{"formula": "AuBe5-type Ni₅Zr", "sg": "F4̄3m, #216", "observed": "formation enthalpy -209.9 kJ/mol (powder, calorimetry)", "xc": "r²SCAN", "E_f [eV/atom]": -0.3}
{"formula": "AlYO₃ perovskite", "observed": "formation enthalpy -1813.4 kJ/mol (perovskite, 298 K)", "xc": "LDA", "E_f [eV/atom]": -3.7}
{"formula": "NiSi₃As", "sg": "P3̄m1, #164", "xc": "r²SCAN", "E_f [eV/atom]": -0.2}
{"formula": "Pb₂La", "sg": "I4₁/amd, #141", "observed": "Pb2La (phase not stated): formation enthalpy -180.8 kJ/mol (direct isoperibol calorimetry)", "xc": "r²SCAN", "E_f [eV/atom]": -0.7}